Simulation summary

compound	symmetry	observed	method	remark	ΔHf [eV/atom]
Y2Ga2AlBAs6	C2	-	DFT (PBEsol)	-	-0.28
Mg2Sn3PbAs4	Pm, No. 6	-	DFT (PBEsol)	-	-0.23
YMgLaAg	F-43m, No. 216	-	PET-MAD-S 1.6 (machine-learned potential)	-	-0.18
Cu2P	Fm-3m, No. 225	-	DFT (PBEsol)	-	-0.12
ZrNi6P4	P-6m2	-	rVV10	-	-0.55
Ta2Rh2In	I4/mmm, No. 139	-	BEEF-vdW	-	-0.41
Ti3Ir2CuGaAl2	Amm2, No. 38	-	DFT (r2SCAN)	-	-0.75
Au4CuSi	P4/mmm, No. 123	-	hybrid DFT (HSE06)	-	0.10
Mg3Ni5PdSb3	Imm2	-	DFT (PBEsol)	-	-0.30
arsenic sulfoiodide	C2/m, No. 12	-	r2SCAN+D3(BJ)	-	-0.33
Ti3Zn2Si	P4/mmm, No. 123	-	RPA@r2SCAN	-	-0.28
ZnIn2SSe3	P1, No. 1	-	DFT (r2SCAN)	-	-0.77
CaCdF4	I41/amd, No. 141	-	DFT (r2SCAN)	-	-3.37
Y4CuAg3Sn2	Cm, No. 8	-	DFT (r2SCAN)	-	-0.50
In4SbP3	Cm	-	DFT (PBEsol)	-	-0.13
Rh2PdAl3	P4/mmm	-	vdW-DF3-opt1	doubtful: it includes the strain energy of another functional's geometry	-1.00
K2Ti2F4BrCl3	I4mm, No. 107	-	DFT (r2SCAN)	-	-2.77
Ag8BC3	Pm-3m	-	DFT (PBEsol)	-	1.29
CaZnMo2O8	I-4	-	DFT-LDA	doubtful: it includes the strain energy of another functional's geometry	-2.46
zirconium triselenide	P21/m, No. 11	-	r2SCAN+D3(BJ)	-	-1.25
ZrPd	P4/nmm, No. 129	ZrPd (Cm): formation enthalpy -122.6 kJ/mol (high-temperature mixing calorimetry at 1400 K)	MS-B86bl	-	-0.63
Ti2Au2CuZnAl2	P-4m2, No. 115	-	PET-MAD-S 1.6 (machine-learned potential)	-	-0.34
SnW4S3Se7	P3m1, No. 156	-	rVV10	-	-0.26
Ge2Si3	R-3m, No. 166	-	DFT-LDA	-	0.02
TiZrSnSe6	R3	-	DFT (PBEsol)	doubtful: it includes the strain energy of another functional's geometry	-0.85
CdZn4O5	I-4m2	-	DFT-LDA	doubtful: it includes the strain energy of another functional's geometry	-1.60
MgIn2Ru3Ir3Sn3	Imm2, No. 44	-	DFT (r2SCAN)	-	-0.18
KTlO	R-3m, No. 166	-	DFT-LDA	-	-0.96
HfTi5Mo2Ga4	C2/m, No. 12	-	SevenNet-0 (machine-learned potential)	-	-0.44
Sc4Pt4Bi3Sb	P-43m, No. 215	-	DFT (r2SCAN)	-	-1.13
Mg4GeSe5	I4/m	-	WC	-	-1.13
zinc aluminum selenide	I-42m, No. 121	-	PET-MAD-S 1.6 (machine-learned potential)	-	-0.99